Calculated properties

Calculations on BaCaMnZn2As2O2 (#107) with SevenNet-0 (machine-learned potential) yield an elastic constant C44 of 16.62 GPa, a Poisson's ratio (Hill average) of 0.326, a longitudinal speed of sound in a polycrystal of 4.079 km/s, a transverse speed of sound in a polycrystal of 2.071 km/s and an elastic Debye temperature of 259.4 K.
Calculations on Ba4PdCuZn2 (P-6m2) with rVV10 yield a formation energy of -0.3 eV per atom.
Calculations on the Cs-Cd-Pb compound Cs2CdPb (#63) with optB88-vdW yield a formation energy of -0.3 eV per atom.
With OFR2, we obtain for Mg4ZrTaFe2Rh8 (#139) a theoretical band gap of 0.0 eV.
Calculations on the Zr-Zn-Pb-Al compound ZrZnPbAl (#47) (-1.6% (001) biaxial strain) with GAM yield a density of states within about 0.2 eV of the Fermi level of 0.433 states/eV per atom, an energy relative to the unstrained cell of 4.997 meV/atom and a mean in-plane stress, positive in tension of -2.490 GPa.
With HSEsol, we obtain for Al3InS4F4 (#156) an electron effective mass of 0.33 electron masses.
Calculations on Al5Sb3Te3 (#25) (+1.5% (001) biaxial strain) with PET-OMat-S+D3(BJ) (machine-learned potential) yield a volume of 31 Å³ per atom.
Calculations on tetragonal SrRuO3 (#140) (pressure: 3 GPa) with PBEsol yield a volume of 12 Å³ per atom. When SrRuO3 (Pnma) at ambient pressure is measured, the volume is 12.08 Å³/atom (diffraction).
Calculations on Mg3Hg3Se5Te (#156) with HSE06 yield a volume of 29 Å³ per atom.
With GLLB-SC, we obtain for the bismuth thallium fluoride BiTlF6 (#225) (remark: doubtful: the differences between the cells may be largely numerical noise or rounding) an electron effective mass of 0.50 electron masses.
Calculations on Na2FeC5N6H4O3 (#58) (-2% (001) biaxial strain) with PBEsol yield an energy relative to the unstrained cell of 0.920 meV/atom and a mean in-plane stress, positive in tension of -0.571 GPa.
Calculations on the Au-Ni-In-Sn compound AuNi2InSn4 (#164) with MACE-MPA-0 (machine-learned potential) yield a formation energy of -0.2 eV per atom.
Calculations on AlBNP (#12) with r2SCAN+rVV10 yield a hole mass (harmonic mean over directions) of 0.710 m_e.
With PET-OMAD-S (machine-learned potential), we obtain for the V-Ir-Cd compound V2Ir3Cd (#123) a volume of 14 Å³ per atom.
Calculations on the Cd-Li compound CdLi5 (#189) with BEEF-vdW yield a density of states within about 0.2 eV of the Fermi level of 0.422 states/eV per atom.
Calculations on the Mn-Pt compound Mn3Pt5 (#123) with PBEsol (remark: not the ground state) yield a transverse speed of sound in a polycrystal of 2.069 km/s and an elastic Debye temperature of 284.7 K.